Computed values

KNb4O5F in P4/mmm; DFT-r2SCAN; bulk modulus: 161 GPa
Cs3PSe3 in P2_13; r2SCAN+rVV10; formation energy: -1.07 eV/atom
CrMn3Sb4 in P2/m; DFT-r2SCAN; formation energy: -0.21 eV/atom
Na2Fe3O6 in P-1; DFT-r2SCAN; computed least direct gap: 1.00 eV
Mn(NH3)2I2 in Pbam; r2SCAN+rVV10; computed band gap: 2.74 eV
CaCd(CO3)2 in R32; DFT-HSE06; computed band gap: 5.37 eV
Mn2SiO4 in I-42m; DFT-r2SCAN; magnetic moment: 0.00 μB/atom
Gd2FeB6 in Pmma; DFT-PBE; bulk modulus: 181 GPa
Na3Au(N3)2 in P-3m1; r2SCAN+rVV10; volume: 16.0 Å³/atom
KZnP in P63/mmc; derived from G₀W₀@HSE06; widening of HSE06's gap by G0W0: 0.38 eV
ScUS3 in Cmcm; r2SCAN+rVV10; largest atomic moment: 2.42 μB; magnetisation: 0.00 T; lead of parallel spins over the best other order: -19 meV per magnetic atom
Li2SiTeO6 in P-31c; r2SCAN+rVV10; density: 4.38 g/cm³; energy above competing phases: 60 meV/atom; cohesive energy: 4.83 eV/atom
MnNb2O6 (manganese(II) niobate) in C2/m; r2SCAN+U; density: 4.88 g/cm³ [experiment: MnNb2O6 (manganocolumbite, Pbcn): density = 5.28 g/cm³]
Li2TcCl6 in R-3; DFT-r2SCAN; density: 2.67 g/cm³; energy above competing phases: -43 meV/atom; cohesive energy: 3.42 eV/atom
LiFePt2 in P4/mmm; DFT-r2SCAN; volume: 13.5 Å³/atom
Ba2TiO4 (dibarium titanate) in Ama2; DFT-r2SCAN; magnetic moment: 0.00 μB/atom
NiPdF4 in P-421m; DFT-r2SCAN; magnetic moment: 0.00 μB/atom
CaLu2ZrN4 in Fmm2; DFT-HSE06; computed band gap: 1.55 eV
RbK2OI in P4/mmm; DFT-HSE06; computed band gap: 1.97 eV
Cu2NiSnS4 (CNTS) in C2; DFT-r2SCAN; largest atomic moment: 1.21 μB; magnetisation: 0.00 T; size of the spin polarisation at Fermi level: 0.0 %; lead of parallel spins over the best other order: -36 meV per magnetic atom
Be2(SO4)F2 in I-42m; DFT-r2SCAN; electronic permittivity by r2SCAN: 1.85
K2AgIO6 in Cmmm; DFT-r2SCAN; volume: 14.5 Å³/atom
YCu3Al4O12 in Im-3; DFT-r2SCAN; density: 5.36 g/cm³; energy above competing phases: 2 meV/atom; cohesive energy: 5.61 eV/atom
Gd4IrAu3 in Im-3m; DFT-r2SCAN; bulk modulus: 100 GPa
Na2Be2AsP in P4mm; HSEsol; computed least direct gap: 2.09 eV; density: 2.91 g/cm³; energy above competing phases: 8 meV/atom
Mn6Fe3Se10 in P2; DFT-r2SCAN; formation energy: -0.69 eV/atom
Cs2MnBrCl4 in P4/mmm; r2SCAN+U+rVV10; magnetic moment: 0.00 μB/atom
Cu3O4 in I4_1/amd; DFT-r2SCAN; largest atomic moment: 0.94 μB; magnetisation: 0.51 T; size of the spin polarisation at Fermi level: 75 %; lead of parallel spins over the best other order: -12 meV per magnetic atom
CsCaLaTe3 in Cmcm; DFT-PBE; formation energy: -1.42 eV/atom
Ge3O4F4 in P2_1/c; r2SCAN+rVV10; computed least direct gap: 3.02 eV
Hf3Fe4Si4 in Immm, treated as non-magnetic; DFT-PBE; bulk modulus: 189 GPa
Ag2PdCl4 in Cmce; DFT-PBE; volume: 24.9 Å³/atom [experiment: volume = 23.43 Å³/atom (diffraction)]